Compound; Space group; Case; Method; Remark; Result; experiment
cubic Ta₂NbIr; Fm3̄m; (110) slab, 9.0 Å thick; LDA; doubtful: it includes the strain energy of another functional's geometry; surface energy 3.0 J m⁻²; -
rhombohedral InBP₂; R3m; (112̄0) slab, 7.4 Å thick; GGA-PBE; -; ionization potential (IP) 5.0 eV; -
GaAl4P5; I-4; (100) surface, 17.3 Å film; GGA-PBE; -; calculated Eg^dir 1.177 eV; -
monoclinic TlBS₃; P2₁/c; (010) slab, 11.8 Å thick; r²SCAN+rVV10; doubtful: it includes the strain energy of another functional's geometry; surface energy 0.2 J m⁻²; -
CdZnSSe; Pmc21; (010) surface, 7.0 Å film; HSE06@PBE; -; electron affinity (EA) 3.8 eV; -
orthorhombic ordered Ge₀.₅Si₀.₅O₂; Cmmm; (010) slab, 12.3 Å thick; PBE0@PBE; -; ionization potential (IP) 9.5 eV; -
D023 HfAl3; I4/mmm; -; LDA; -; "length of lattice vector a 3.930 Å; unit-cell parameter c 16.89 Å; density 6.609 g/cm³; average nearest-neighbor distance 2.779 Å; smallest interatomic separation 2.779 Å"; a = 3.988, c = 17.157 Å (diffraction), density = 6.31 g/cm³ (X-ray)
rocksalt aluminum arsenide; Fm3̄m; neutral arsenic vacancy, 54-atom supercell; r²SCAN; -; density of states N(E) averaged over approximately EF ± 0.4 eV 0.260 states/eV per atom; -
monoclinic ordered Si₀.₅Ge₀.₅; Cm; neutral interstitial silicon, 36-atom supercell; GGA-PBEsol; -; "calculated largest eigenvalue gap in the neighborhood of the Fermi level 0.234 eV; calculated energy of the lowest unoccupied state relative to the highest occupied state 0.000 eV"; Si0.5Ge0.5 (alloy, amorphous): optical gap = 1.45 eV (film, hydrogenated a-Si,Ge:H, about 50 at.% Ge, glow discharge, Tauc plot)
Bi2Se; I41/amd; C substituting for Se, 1 in 8; GGA-PBEsol; -; density of states N(E) averaged over approximately EF ± 0.4 eV 0.384 states/eV per atom; -
PbI2; P63mc; sheet, 3 layers; PBEsol+D3(BJ); -; ionization potential (IP) 6.2 eV; -
Mg2PbP2; P-4m2; -; PW91; -; cell volume per atom 22 Å³ per atom; -
tetragonal ScSi₂TaO₈; I4̄m2; neutral scandium on the tantalum site, 48-atom supercell; GGA-PBE; doubtful: the moment doesn't fit the electron count, so bands are partly filled on this k-mesh; "net spin magnetization integrated over the cell 1.86 μB; max. atomic spin moment ms 0.125 μB"; -
monoclinic TaNbMoSi₆; P2; neutral niobium vacancy, 36-atom supercell; GGA-PBE; -; "average outward displacement of the defect's nearest neighbors -0.089 Å; maximum atomic displacement in the host lattice 0.166 Å"; -
rhombohedral boron subphosphide; R3̄m; -; PBEsol+D3(BJ); -; formation energy -0.3 eV per atom; "formation enthalpy = -129.7 kJ/mol, or -0.19204 eV/atom (298 K, from white phosphorus; uncertainty up to 25 kcal/mol; assumed Debye temperature used, vapour equilibrium)"
hexagonal MoRu; P6̄m2; (112̄0) slab, 9.6 Å thick; GGA-PBE; doubtful: it includes the strain energy of another functional's geometry; surface energy 2.6 J m⁻²; -
cubic Tm₄CdHgS₈; F4̄3m; -; MACE-MPA-0 (machine-learned potential); -; "GH 21.16 GPa; VRH-averaged elastic modulus E 56.86 GPa; frequency of the highest optical mode at Γ in the computed cell 319.2 1/cm"; -
Cd4SeTe3; Pmm2; Sb substituting for Se, 1 in 4; r²SCAN; -; energy of substitution 2.1 eV; -
trigonal MoVS₃Se; P3m1; gallium dopant on a vanadium site, 1 out of 4; PBE+D3(BJ); -; "density of states N(E) averaged over approximately EF ± 0.4 eV 0.362 states/eV per atom; spin polarization P close to the Fermi level 12.23 %; net spin magnetization integrated over the cell 1.818 μB; max. atomic spin moment ms 0.540 μB"; -
Al4HfZrC5; R3m; Zn substituting for Al (site 1 of 4), 1 in 12; GGA-PBEsol; doubtful; energy of substitution 2.7 eV; -
rhombohedral PbCdTe₂; R3̄m; -; LDA; -; "density of states N(E) averaged over approximately EF ± 0.2 eV 0.157 states/eV per atom; mean carrier speed at the Fermi energy 5.078 10⁵ m/s"; -
orthorhombic SnSi₅; Imm2; (010) slab, 11.9-Å-thick slab passivated with hydrogen; GGA-PBEsol; -; electron affinity (EA) 3.8 eV; -
trigonal ordered Cd₀.₅Zn₀.₅Te; P3m1; neutral cadmium vacancy, 36-site supercell, all Δμ = 0 relative to the elemental phases; GGA-PBEsol; doubtful: it includes the strain energy of another functional's geometry; ΔEf 2.4 eV; -
SnGe3Se2Te2; Cm; (010) surface, 4.1 Å film; LDA; -; ionization potential (IP) 4.9 eV; -